formula, symmetry, case, experiment, theory, cell volume per atom [Å^3/atom]
monoclinic WO3, P21/c, -2% uniaxial strain along [010], unstrained WO3 (P21/c): volume 13.22 Å³/atom (diffraction), PET-MAD-S 1.6 (machine-learned potential), 13
GeHfN8Si4, "Pm, #6", (001) plane strained biaxially by +2.4%, -, GFN1-xTB (tight binding), 12
GaSi, "P63mc, #186", at 2 gigapascals, -, r²SCAN, 21
Ag3NbS4, P-43m, -, -, PBE, 28